First-principles data

GGA-PBEsol run on ZrTe [I41md] finished: volume = 23.3 Å³ per atom; vs experiment: ZrTe (P-6m2): volume = 23.68 Å³/atom (diffraction)
SG4 run on cubic Ag3AsO4 (silver orthoarsenate) [P-43n], at 4 GPa finished: density of states within about 0.4 eV of the Fermi level = 0.311 states/eV per atom
HSE run on BaBi2 [Cmcm] finished: volume = 37.2 Å³ per atom
WC run on tetragonal Al4CoRu2 [P4/mmm] finished: formation energy = -0.50 eV per atom
DFT-LDA run on NiAgSn2 [P21/m] finished: density of states within about 0.2 eV of the Fermi level = 0.377 states/eV per atom
TM run on trigonal PtVSe2Te2 [P3m1] (remark: doubtful: it includes the strain energy of another functional's geometry) finished: formation energy = -0.41 eV per atom
r2SCAN+D3(BJ) run on trigonal ZnGa2S4 (zinc gallium sulfide) [P-3m1] finished: computed smallest direct gap = 1.011 eV
GGA-PBEsol run on tetragonal Sn3NiEu [I4mm] finished: lattice constant a = 4.670 Å, lattice constant c = 10.62 Å, density = 8.125 g/cm³, mean distance to the nearest neighbour = 2.649 Å, shortest distance from Sn to its first shell of neighbours = 2.432 Å, longest distance from Sn to its first shell of neighbours = 2.509 Å
optB88-vdW run on rhombohedral Se (elemental selenium) [R-3m], at 1.5 GPa finished: volume = 25.3 Å³ per atom; vs experiment: Se (P21/c) at ambient pressure: volume = 28.47 Å³/atom (173 K, diffraction)
PET-MAD-S 1.6 (machine-learned potential) run on triclinic Hg2ZnAu2Y2 [P-1], P-1 order with 25% unlike pairs finished: formation energy = -0.58 eV per atom
DFT-LDA run on Mg4MnSe4Te [I-4] finished: volume = 26.0 Å³ per atom
SevenNet-0 (machine-learned potential) run on GdRu2GeSi [I4mm] finished: elastic constant C44 = 31.81 GPa, Poisson's ratio (Hill average) = 0.353, longitudinal speed of sound in a polycrystal = 4.652 km/s, transverse speed of sound in a polycrystal = 2.217 km/s, elastic Debye temperature = 284.9 K